Compound; Symmetry; System; Theory; Result; experiment
cubic LiNbRuSi; F-43m; -; PET-OMat-S+D3(BJ) (machine-learned potential); lowest optical phonon at the zone centre (negative if imaginary) 259.5 cm⁻¹; -
triclinic C20H20F6O4PS12; P-1; under 0.5 GPa pressure; r2SCAN+D3(BJ); volume 11.3 Å³ per atom; C20H20F6O4PS12 (P-1) at ambient pressure: volume = 12.20 Å³/atom (293 K, diffraction)
tetragonal Fe5Pt4Co; P4/mmm; -; HSEsol; calculated band gap 0.00 eV; -
rhombohedral CrFe3; R-3m; -; PBEsol; volume 10.9 Å³ per atom; -
triclinic C42H24N16O2; P-1; -; r2SCAN+D3(BJ); volume 10.5 Å³ per atom; volume = 10.69 Å³/atom (200 K, diffraction)
β-MoGe2; I4/mmm; -; LDA; "density of states within about 0.2 eV of the Fermi level 0.252 states/eV per atom; mean Fermi velocity 3.863 10⁵ m/s"; -
tetragonal SrGeS2; P4/mmm; -; r²SCAN; calculated smallest direct gap 0.833 eV; -
orthorhombic Sr3As2; Fdd2; -; PET-OMat-S (machine-learned potential); "shear modulus (Hill average) 12.18 GPa; Young's modulus (Hill average) 31.92 GPa; energy relative to the P-3m1 structure 65.34 meV/atom; Poisson's ratio (Hill average) 0.310; longitudinal speed of sound in a polycrystal 3.482 km/s; transverse speed of sound in a polycrystal 1.827 km/s"; -